Calculated properties

Within DFT (PBEsol), Cs<sub>2</sub>SnF<sub>6</sub> (P-3m1) is found to have an atomic volume of 19.0 Å³ per atom.

Within PW91, a 2D form of MgZnPI (uniaxial ΔL/L<sub>0</sub> = +3% along the in-plane direction orthogonal to a shortest lattice vector) (remark: doubtful) is found to have an E<sub>vac</sub> − E<sub>CBM</sub> of 2.19 eV.

Within BLYP, half-Heusler YPdBi (F-43m) is found to have an atomic volume of 26.7 Å³ per atom.

When unstrained ZnSe (F-43m) is measured, the refractive index is 2.4 (mean value). When unstrained ZnSe (phase not stated) is measured, the electronic permittivity is 5.9 (optical dielectric constant). Within DFT (PBE), wurtzite ZnSe (P63mc) (+1% biaxial strain in the (0001) plane) (remark: doubtful) is found to have a mean clamped-ion dielectric constant of 7.259 and a long-wavelength index of refraction (isotropic average) of 2.694.

Within PET-MAD-S 1.6 (machine-learned potential), W<sub>4</sub>CS (I-4m2) is found to have an E<sub>f</sub> of 0.55 eV per atom.

Sr<sub>2</sub>HfTiO<sub>6</sub> (Amm2) (-4.5% [010] uniaxial strain) was studied in DFT (PBEsol), where its uniaxial stress (tension positive) equals -11.43 GPa.

Within PBE+D4, In<sub>2</sub>AlAsSb<sub>2</sub> (Imm2) is found to have an atomic volume of 30.7 Å³ per atom.

Within PET-OMat-S (machine-learned potential), HfMoO<sub>5</sub> (I4mm) (pressure: 7.5 GPa) is found to have an atomic volume of 18.1 Å³ per atom.

Al2TaNbS8 (C2) (-3% biaxial strain in the (001) plane) was studied in RPBE, where its average electron effective mass equals 0.80 m_0.

Within r2SCAN meta-GGA, HgZnSeTe (R3m) (-3% (10-10) biaxial strain, out-of-plane dimension fixed) is found to have a ΔE vs. the undeformed cell of 20.77 meV atom⁻¹ and an average in-plane stress (σ<sub>xx</sub> + σ<sub>yy</sub>)/2 (tensile > 0) of -3.980 GPa.

Within PET-OMat-S (machine-learned potential), PtPdGeSi (Pm) (at 7.5 GPa) is found to have an atomic volume of 15.3 Å³ per atom.

Experiment gives BaCuF4 (Cmc21) a volume of 14.46 Å³/atom (diffraction). Within PET-OMAD-S (machine-learned potential), BaCuF4 (Cmc21) is found to have an atomic volume of 14.1 Å³ per atom.

Within Stillinger-Weber (force field), Zn<sub>2</sub>SeTe (R3m) (+1.2% (0001) biaxial strain) is found to have an atomic volume of 25.9 Å³ per atom.

Experiment gives Cs2TiCl6 (Fm-3m) a volume of 29.64 Å³/atom (diffraction). vacancy-ordered double perovskite Cs<sub>2</sub>TiCl<sub>6</sub> was studied in DFT (PBE), where its atomic volume equals 32.8 Å³ per atom.

Ca<sub>2</sub>ZrTiO<sub>6</sub> (P4/mmm) was studied in r²SCAN+rVV10, where its atomic volume equals 12.6 Å³ per atom.

Within DFT (PBEsol), Pb<sub>2</sub>HfZrO<sub>6</sub> (P4/mmm) is found to have a lowest zone-centre optic mode frequency (negative when imaginary) of -127.6 cm-1.

PbSn<sub>2</sub>C<sub>3</sub> (P3m1) (-1% [0001] uniaxial strain) was studied in DFT (PBEsol), where its atomic volume equals 16.5 Å³ per atom.

Within PET-OMAD-S (machine-learned potential), AuCdPb<sub>8</sub> (C222) is found to have an atomic volume of 29.2 Å³ per atom.

zinc-blende HgSe (F-43m) (+1.5% (001) biaxial strain) was studied in Stillinger-Weber (force field), where its lowest zone-centre optic mode frequency (negative when imaginary) equals 213.1 cm-1.

Within r2SCAN meta-GGA, orthorhombic BiNbO<sub>4</sub> is found to have a relative energy E<sub>rel</sub> (reference: P-4m2 structure) of -278.6 meV atom⁻¹.

Within WC, BiGaO<sub>3</sub> (R3c) is found to have a directional harmonic mean hole mass ⟨1/m<sub>h</sub>*⟩⁻¹ of 1.498 m_0.

Within r2SCAN meta-GGA, Hf<sub>2</sub>ZrTiN<sub>4</sub> (Cmmm) (pressure: 2 GPa) is found to have a density of states within about 0.2 eV of the Fermi energy of 0.334 states/eV per atom.

Within DFT (PBE), LiAgGa2Si2 (P-3m1) (at 1.5 GPa) is found to have a density of states within about 0.2 eV of the Fermi energy of 0.207 states/eV per atom.

As measured, GaN (P63mc) has a volume of 11.52 Å³/atom (diffraction). Within DFT-LDA, cubic GaN is found to have an atomic volume of 11.2 Å³ per atom.